Computed values

[DFT-LDA] TiO2(B) (space group C2/m), (001) surface, 6.3 Å film: E_vac − E_VBM = 7.25 eV [experimental value: TiO2 (P42/mnm): ionisation energy = 7.36 eV (single crystal, (001) face, photoelectron spectroscopy)]
[DFT (PBEsol)] AgAuCuSn (11-20) (space group P3m1), thickness t = 8.4 Å (remark: doubtful: the k-mesh, or the interpolation on it, may be too coarse): DOS near E_F (about ±0.2 eV) = 0.327 states/eV per atom